Computed values

Hf2TaTiO8 [C222]
functional: PET-OMat-S (machine-learned potential)
average volume per atom: 13.5 Å3/atom

CdHgZnTe3 [No. 156]
functional: Stillinger-Weber (force field)
C44: 15.19 GPa
ν (Hill average): 0.327
polycrystalline longitudinal sound velocity: 3.274 km s⁻¹
transverse elastic wave velocity in the polycrystal: 1.659 km s⁻¹
Debye temperature from elastic constants: 174.7 K

WAu7 [Fm-3m]
functional: PET-OMat-S (machine-learned potential)
compression modulus: 151 GPa

TaRuFeTl [No. 216]
functional: HISS
remark: without LO-TO splitting
ω_max(Γ): 255 cm-1

GdAgS2 [No. 109]
functional: PBEsol
average volume per atom: 21.5 Å3/atom
expt.: GdAgS2 (P21): volume = 22.65 Å³/atom (diffraction)

Hf3B2 [No. 127]
functional: HSE06
remark: doubtful: it includes the strain energy of another functional's geometry
formation enthalpy: -0.44 eV per atom

In7GaSe4S4 [P3m1], at 1 GPa
functional: GW (G₀W₀@PBEsol)
computed band gap E_g: 1.30 eV

Y3Sc3Al2N8 [No. 160]
functional: AM05
remark: doubtful: it includes the strain energy of another functional's geometry
formation enthalpy: -1.57 eV per atom

Co6Sn5Al [No. 65], ferromagnetic order
functional: HSE06
remark: doubtful: it relaxed to a cell whose proportions differ from the given one's by over 8%
formation enthalpy: 0.09 eV per atom

In4GaP3As2 [No. 44], under biaxial strain of +2% in the (001) plane
functional: HSE06
computed band gap E_g: 0.91 eV

La2Ir3RhGe4 [No. 115], at 5 GPa
functional: PET-OMat-S (machine-learned potential)
average volume per atom: 18.4 Å3/atom

Na2CdSTe [P3m1]
functional: PBEsol+D3
compression modulus: 36 GPa

Fe3Pt2Pd3 [No. 115], under biaxial strain of +4.5% in the (001) plane
functional: EAM (force field)
energy difference ΔE with respect to the unstrained lattice: 16.83 meV atom⁻¹
mean biaxial stress (tension positive): 3.288 GPa

Hf3ZrS8 [No. 166], +3.6% strain along [1-100], no Poisson relaxation
functional: LDA
computed lowest direct band-gap energy E_dir: 0.960 eV

HgPbSe [No. 156]
functional: HSE06
remark: doubtful: it includes the strain energy of another functional's geometry
formation enthalpy: -0.28 eV per atom

Hf2Zr3N4 [No. 164]
functional: WC
remark: doubtful
density of states within about 0.2 eV of the Fermi energy: 0.446 states/eV per atom

Be2AlGaSi2As6 [No. 1]
functional: mTASK
computed lowest direct band-gap energy E_dir: 2.347 eV

HfTi2SnS8 [P3m1]
functional: r²SCAN+rVV10
lattice parameter a: 3.539 Å
unit-cell parameter c: 23.60 Å
D_calc: 4.213 g/cm3
average nearest-neighbor distance ⟨d_NN⟩: 2.490 Å

MnCoPtAl [No. 216], under biaxial strain of -1% in the (110) plane
functional: PBEsol
orbital contribution to the magnetic moment of the most magnetic element: 0.028 μ_B
energy difference ΔE with respect to the unstrained lattice: 3.213 meV atom⁻¹
mean biaxial stress (tension positive): -3.965 GPa

Ta2Ni3PdAu2 [Ibam], Ibam order with 25% unlike pairs
functional: r²SCAN
D_calc: 15.15 g/cm3
average nearest-neighbor distance ⟨d_NN⟩: 2.613 Å
lattice parameter a: 7.046 Å
lattice parameter b: 11.60 Å
unit-cell parameter c: 5.569 Å

Hf4NbCrN6 [Amm2]
functional: LDA
remark: doubtful: it includes the strain energy of another functional's geometry
formation enthalpy: -1.73 eV per atom

GeSi5 [P-3m1], -2% uniaxial strain along [0001]
functional: CHGNet 0.3.0 (machine-learned potential)
lowest q = 0 optical phonon frequency ν_opt (minus sign if imaginary): 39.14 cm-1

Rb2CaMgSb2 [P-4m2], +1% uniaxial strain along [001]
functional: PBEsol
energy difference ΔE with respect to the unstrained lattice: 0.263 meV atom⁻¹
σ (uniaxial, tension positive): 0.247 GPa

Hf3ZrSb2As2 [No. 164], P-3m1-ordered, unlike-pair fraction 5%
functional: PET-MAD-S 1.6 (machine-learned potential)
relative energy vs. P3m1 ordering: 2.361 meV atom⁻¹

GeCl3F3Si [No. 12], at 1 GPa
functional: r²SCAN+rVV10+SOC
average volume per atom: 20.9 Å3/atom

Ta3Ag [No. 65], at 8 GPa
functional: sX-LDA
density of states within about 0.2 eV of the Fermi energy: 0.605 states/eV per atom
average Fermi velocity: 5.200 10⁵ m/s

Zn4ScAlO7 [No. 194]
functional: r²SCAN
average volume per atom: 11.3 Å3/atom

Hf2TaWC4 [No. 12]
functional: LDA
density of states within about 0.2 eV of the Fermi energy: 0.317 states/eV per atom

Fe2Pt3Pd2 [No. 12], in the unit cell of Fe2Pt3Ni2
functional: PBEsol+DMFT
maximum PM-phase persistent d-shell moment: 2.412 μ_B
largest unscreened (instantaneous) d-shell local moment: 2.704 μ_B

Zn3Cd2S2Te3 [No. 8]
functional: Stillinger-Weber (force field)
average volume per atom: 26.7 Å3/atom

Ba2Cu2Cr2TeS5 [No. 6]
functional: HSEsol
computed band gap E_g: 1.33 eV

MnFePd3Ni3 [No. 12]
functional: r²SCAN
compression modulus: 184 GPa